| compound | space group | theory | result | experimental value |
|---|---|---|---|---|
| Ga1 Ti2 Zn1 | I4/mmm, tetragonal | MACE-MPA-0 (machine-learned potential) | elastic modulus C44 106.3 GPa; Poisson's ratio from the Hill-averaged bulk and shear moduli 0.276; longitudinal sound velocity v_l (polycrystalline) 5.768 km/s; transverse elastic wave velocity in the polycrystal 3.210 km/s; θ_D from elastic constants 425.7 K | - |
| In1 Ir2 Mg1 | Fm-3m, cubic | PBEsol | elastic modulus C44 118.0 GPa; Poisson's ratio from the Hill-averaged bulk and shear moduli 0.293; longitudinal sound velocity v_l (polycrystalline) 4.663 km/s; transverse elastic wave velocity in the polycrystal 2.522 km/s; θ_D from elastic constants 336.0 K | - |
| Hg3 Se4 Zn1 | I-42m, tetragonal | PBEsol | elastic modulus C44 25.15 GPa; Poisson's ratio from the Hill-averaged bulk and shear moduli 0.358; longitudinal sound velocity v_l (polycrystalline) 3.202 km/s; transverse elastic wave velocity in the polycrystal 1.507 km/s; θ_D from elastic constants 168.2 K | - |
| Ir1 W1 | P4/mmm, tetragonal | PET-OMAD-S (machine-learned potential) | elastic modulus C44 214.1 GPa; Poisson's ratio from the Hill-averaged bulk and shear moduli 0.270; longitudinal sound velocity v_l (polycrystalline) 5.213 km/s; transverse elastic wave velocity in the polycrystal 2.926 km/s; θ_D from elastic constants 395.4 K | - |
| At2 H1 La1 | P63/mmc, hexagonal | PET-MAD-S 1.6+D3(BJ) (machine-learned potential) | elastic modulus C44 8.95 GPa; Poisson's ratio from the Hill-averaged bulk and shear moduli 0.257 | - |
| La1 Sr1 | P4/nmm, tetragonal | MACE-MPA-0 (machine-learned potential) | elastic modulus C44 14.06 GPa; Poisson's ratio from the Hill-averaged bulk and shear moduli 0.268; longitudinal sound velocity v_l (polycrystalline) 2.902 km/s; transverse elastic wave velocity in the polycrystal 1.635 km/s; θ_D from elastic constants 152.9 K | - |
| MgCuZn2Se4 | I-42m | PET-OMAD-S (machine-learned potential) | elastic modulus C44 23.90 GPa; Poisson's ratio from the Hill-averaged bulk and shear moduli 0.368; longitudinal sound velocity v_l (polycrystalline) 4.108 km/s; transverse elastic wave velocity in the polycrystal 1.879 km/s; θ_D from elastic constants 223.1 K | - |
| Al1 Nb1 O6 Pb2 | I4/m, tetragonal | HSE06 | elastic modulus C44 117.5 GPa; Poisson's ratio from the Hill-averaged bulk and shear moduli 0.278; longitudinal sound velocity v_l (polycrystalline) 6.061 km/s; transverse elastic wave velocity in the polycrystal 3.360 km/s; θ_D from elastic constants 486.8 K | - |
| Hg5S2SeTe2 | I-4m2 | PBEsol | elastic modulus C44 18.87 GPa; longitudinal sound velocity v_l (polycrystalline) 2.945 km/s; transverse elastic wave velocity in the polycrystal 1.322 km/s; θ_D from elastic constants 143.6 K | - |
| Mo2 Ru4 Si5 Ta1 | I4/mmm, tetragonal | PET-OMAD-S (machine-learned potential) | elastic modulus C44 102.4 GPa; Poisson's ratio from the Hill-averaged bulk and shear moduli 0.326; longitudinal sound velocity v_l (polycrystalline) 6.285 km/s; transverse elastic wave velocity in the polycrystal 3.192 km/s; θ_D from elastic constants 449.6 K | - |
| In2 Ni4 P1 Sb1 Ti4 | I-4, tetragonal | PET-OMat-S+D3(BJ) (machine-learned potential) | elastic modulus C44 68.76 GPa; Poisson's ratio from the Hill-averaged bulk and shear moduli 0.273; longitudinal sound velocity v_l (polycrystalline) 5.771 km/s; transverse elastic wave velocity in the polycrystal 3.227 km/s; θ_D from elastic constants 424.8 K | - |
| Bi1 Se3 Sn1 | R-3, rhombohedral | rVV10 | elastic modulus C44 11.15 GPa; Poisson's ratio from the Hill-averaged bulk and shear moduli 0.303 | - |
| As2 Ga3 In3 P4 | P3m1, trigonal | PBEsol | elastic modulus C44 29.08 GPa; Poisson's ratio from the Hill-averaged bulk and shear moduli 0.277; Vickers hardness predicted by an empirical model 5.454 GPa; longitudinal sound velocity v_l (polycrystalline) 4.905 km/s; transverse elastic wave velocity in the polycrystal 2.727 km/s; θ_D from elastic constants 315.3 K | - |
| Ga1 In1 Mg5 | P4/mmm, tetragonal | PBEsol | elastic modulus C44 25.25 GPa; Poisson's ratio from the Hill-averaged bulk and shear moduli 0.269; longitudinal sound velocity v_l (polycrystalline) 4.711 km/s; transverse elastic wave velocity in the polycrystal 2.648 km/s; θ_D from elastic constants 311.6 K | - |
| Mo1 Nb2 Ti1 | Fm-3m, cubic | LDA | elastic modulus C44 24.27 GPa; Poisson's ratio from the Hill-averaged bulk and shear moduli 0.410; longitudinal sound velocity v_l (polycrystalline) 5.368 km/s; transverse elastic wave velocity in the polycrystal 2.101 km/s; θ_D from elastic constants 280.7 K | Mo1 Nb2 Ti1 (alloy, Im-3m): Debye temperature 322 K (calorimetric, T^3 term of low-temperature heat capacity) |
| Hf3Mo2Pd | P4/mmm | PET-MAD-S 1.6 (machine-learned potential) | elastic modulus C44 50.40 GPa; Poisson's ratio from the Hill-averaged bulk and shear moduli 0.351; longitudinal sound velocity v_l (polycrystalline) 4.007 km/s; transverse elastic wave velocity in the polycrystal 1.919 km/s; θ_D from elastic constants 244.6 K | - |